With DFT (r2SCAN), we obtain for ordered W$_{0.25}$Mo$_{0.75}$C (space group P$\bar{6}$m2, No. 187) a resistivity ρ at 300 K of 9.5 μΩ-cm.
Calculations on Ba3 N2 O1 Zn1 (space group P4/mmm, No. 123) with vdW-DF2 yield a mean atomic volume of 24.0 Å3/atom.
With r²SCANh, we obtain for Cd3HgS3Te (space group Pmm2) a calculated bandgap energy of 0.96 eV.
Calculations on A-type gadolinium oxide (+1.12% shear strain between [1-100] and [0001]) with MACE-MPA-0 (machine-learned potential) (remark: without LO-TO splitting) yield a top zone-centre optical mode of 453 cm⁻¹. When unstrained Gd2O3 (Ia-3) is measured, the highest zone-centre phonon is 569 cm⁻¹ (powder, Raman).
With DFT (r2SCAN), we obtain for CaSc$_2$Te$_3$ (calcium scandium telluride) (space group P$\bar{3}$m1, No. 164) (on the lattice of CaY2Te3) an average nearest-neighbor distance of 3.076 Å and a mean bond length between the Sc site and its 6 nearest neighbours of 3.056 Å.
Calculations on intermetallic ZrTaV$_4$ (space group F$\bar{4}$3m, No. 216) with DFT-PBEsol (remark: doubtful) yield a resistivity ρ at 300 K of 104.0 μΩ-cm.
Calculations on Cu2Ge3O8 (space group C2/m) with hybrid DFT (HSE06) (remark: not the ground state) yield a ρ$_{calc}$ of 5.866 g/cc, an average nearest-neighbor distance of 1.885 Å, a lattice constant a of 9.816 Å, a unit-cell parameter b of 5.627 Å, a cell length c of 4.943 Å and a mean separation ⟨d⟩ between copper and its 5 closest neighbors of 2.038 Å.
Calculations on KLiSe (potassium lithium selenide) (space group P4/nmm, No. 129) (at 3 GPa) with DFT-PBEsol yield a mean atomic volume of 21.7 Å3/atom. When KLiSe (P4/nmm) at ambient pressure is measured, the volume is 24.62 Å³/atom (diffraction).
Calculations on HfCoNiSi$_3$ (hafnium cobalt nickel silicide) (space group R3m, No. 160) (-0.5% biaxial strain in the (0001) plane) with DFT (r2SCAN) yield a mean atomic volume of 14.3 Å3/atom.
With hybrid DFT (HSE06), we obtain for TiAu2Zn (space group Fm-3m) a calculated bandgap energy of 0.00 eV.
With DFT-PBEsol, we obtain for ordered Y$_2$Mg$_{0.5}$Zn$_{0.5}$ (space group P4/mmm, No. 123) a mean atomic volume of 26.6 Å3/atom.
Calculations on Br2 Cd1 Ge2 O2 (space group C2/m, No. 12) with r²SCAN+rVV10 yield a mean separation ⟨d⟩ between germanium and its 3 closest neighbors of 2.057 Å.